DFT results

According to DFT-LDA, a Cd dopant on a Ti site (6-fold site) in η-Ti4Cu2O (site fraction 1/16) has a density of states within about 0.4 eV of the Fermi level of 1.018 states/eV per atom, a net spin moment of the cell of 0.003 μB and a largest spin moment on one atom of 0.000 μB.
At the DFT (PBEsol) level, the (001) surface of CrNiP in Pnma (10.0 Å film) (remark: not the ground state; doubtful) shows a mean distance to the nearest neighbour of 2.252 Å, a distance between the film's outermost nuclei of 8.753 Å and a shortest distance between two atoms of 2.175 Å.
At the hybrid DFT (HSE06) level, a neutral missing Se atom (next to 3 In and 3 Sb) in a sheet of InSbSe3 (supercell size: 20 atoms) shows a theoretical widest gap near the Fermi level of 0.951 eV and a theoretical gap between filled and empty levels of 0.951 eV.
At the vdW-DF3-opt2 level, the (110) surface of Ba2V2O7 in C2/m (12.3 Å film) shows a theoretical smallest direct gap of 3.486 eV. When bulk Ba2V2O7 (P-1) is measured, the band gap is 3.09 eV (powder, UV-visible absorption edge).